Fe$_{3}$ZnN (R$\bar{3}$m) by r2SCAN meta-GGA (remark: the magnetic order is undecided) → maximum on-site magnetic moment 2.38 μB, saturation magnetization 0.00 T, magnitude of the spin polarisation P at the Fermi energy 0.0 %, energetic preference for ferromagnetism over the lowest-lying alternative ordering -3 meV per magnetic atom; vs measured: Fe3ZnN (Pm-3m): saturation moment per atom 0.9576 μB (5 K, magnetometry)
PaSb$_{2}$ (P4/nmm) by r2SCAN meta-GGA → maximum on-site magnetic moment 0.55 μB, saturation magnetization 0.00 T, magnitude of the spin polarisation P at the Fermi energy 0.0 %, energetic preference for ferromagnetism over the lowest-lying alternative ordering -5 meV per magnetic atom
NiCr$_{2}$Se$_{3}$S (Cm) by r2SCAN meta-GGA → maximum on-site magnetic moment 2.79 μB, saturation magnetization 0.00 T, energetic preference for ferromagnetism over the lowest-lying alternative ordering -40 meV per magnetic atom
Sc$_{2}$Ti$_{2}$Si$_{2}$H (I4/mmm) by r2SCAN+rVV10 → maximum on-site magnetic moment 0.16 μB, saturation magnetization 0.13 T, magnitude of the spin polarisation P at the Fermi energy 10 %, energetic preference for ferromagnetism over the lowest-lying alternative ordering 5 meV per magnetic atom
CaN$_{2}$ (Pa$\bar{3}$) by r2SCAN meta-GGA → maximum on-site magnetic moment 0.35 μB, saturation magnetization 0.00 T, energetic preference for ferromagnetism over the lowest-lying alternative ordering -29 meV per magnetic atom
BeNiN (P$\bar{6}$m2) by r2SCAN meta-GGA → maximum on-site magnetic moment 0.78 μB, saturation magnetization 0.41 T, magnitude of the spin polarisation P at the Fermi energy 76 %, energetic preference for ferromagnetism over the lowest-lying alternative ordering 9 meV per magnetic atom
K$_{2}$PtH$_{2}$F$_{2}$ (I4/mmm) by r2SCAN meta-GGA → maximum on-site magnetic moment 0.30 μB, saturation magnetization 0.00 T, magnitude of the spin polarisation P at the Fermi energy 0.0 %, energetic preference for ferromagnetism over the lowest-lying alternative ordering -12 meV per magnetic atom
Os2O3Cl2 (Pmmm) by r2SCAN meta-GGA → maximum on-site magnetic moment 0.35 μB, saturation magnetization 0.00 T, magnitude of the spin polarisation P at the Fermi energy 0.0 %, energetic preference for ferromagnetism over the lowest-lying alternative ordering -27 meV per magnetic atom
MgMn3S4 (Pm-3m) by r2SCAN meta-GGA → maximum on-site magnetic moment 4.31 μB, saturation magnetization 0.00 T, energetic preference for ferromagnetism over the lowest-lying alternative ordering -111 meV per magnetic atom
Li$_{2}$Ni$_{5}$FeO$_{8}$ (Cmmm) by r2SCAN+U (remark: the magnetic order is undecided) → maximum on-site magnetic moment 3.85 μB, saturation magnetization 0.49 T, magnitude of the spin polarisation P at the Fermi energy 100 %, energetic preference for ferromagnetism over the lowest-lying alternative ordering -55 meV per magnetic atom
LiFeS$_{2}$ (I$\bar{4}$2d) by r2SCAN+rVV10 → maximum on-site magnetic moment 3.42 μB, saturation magnetization 0.00 T, energetic preference for ferromagnetism over the lowest-lying alternative ordering -502 meV per magnetic atom
Ir2FeAl (P4/mmm) by r2SCAN meta-GGA → maximum on-site magnetic moment 3.35 μB, saturation magnetization 0.00 T, magnitude of the spin polarisation P at the Fermi energy 0.0 %, energetic preference for ferromagnetism over the lowest-lying alternative ordering -146 meV per magnetic atom
Pa$_{2}$HO$_{3}$ (P$\bar{4}$m2) by r2SCAN meta-GGA → maximum on-site magnetic moment 0.86 μB, saturation magnetization 0.43 T, magnitude of the spin polarisation P at the Fermi energy 65 %, energetic preference for ferromagnetism over the lowest-lying alternative ordering 27.6 meV per magnetic atom
Li4FeSb2 (P4/nmm) by r2SCAN meta-GGA → maximum on-site magnetic moment 3.13 μB, saturation magnetization 0.00 T, energetic preference for ferromagnetism over the lowest-lying alternative ordering -274 meV per magnetic atom
Ba$_{6}$PbBi$_{2}$ (I4/mmm) by r2SCAN meta-GGA → maximum on-site magnetic moment 0.09 μB, saturation magnetization 0.04 T, magnitude of the spin polarisation P at the Fermi energy 27 %, energetic preference for ferromagnetism over the lowest-lying alternative ordering 18.9 meV per magnetic atom
Ni$_{2}$RhH$_{3}$ (I4/mmm) by r2SCAN meta-GGA → maximum on-site magnetic moment 0.23 μB, saturation magnetization 0.17 T, magnitude of the spin polarisation P at the Fermi energy 52 %, energetic preference for ferromagnetism over the lowest-lying alternative ordering 2 meV per magnetic atom